DFT results

Crystal, Symmetry, System, Functional, Theoretical Eg [eV], measured
tetragonal BaPb2Sn3O9, #123, +1% equibiaxial strain in (001), GGA-PBE, 0.64, -
γ-tungstic oxide, -, -1% equibiaxial strain in (001), LDA, 1.23, unstrained WO3 (P21/c): band gap = 2.62 eV
tetragonal ordered Sn0.75Si0.25, #115, -1.5% equibiaxial strain in (100), PBE0, 0.55, -
orthorhombic yttrium orthotantalate, #65, external pressure of 7.5 GPa, PBE0, 5.02, YTaO4 (phase not stated) at ambient pressure: optical gap = 5.0 eV (luminescence excitation spectrum)
perovskite-type rubidium niobate, #38, -, GW (G0W0@PBE), 3.50, -
Mn2PCl, Cm, -, GGA-PBE, 0.00, -
WSeTe, -, "sheet, -1% biaxial strain in its plane", GGA-PBE, 1.42, -
orthorhombic calcium titanium oxide, #63, -, r2SCANh, 3.37, CaTiO3 (Pnma): band gap = 3.4 eV (single crystal)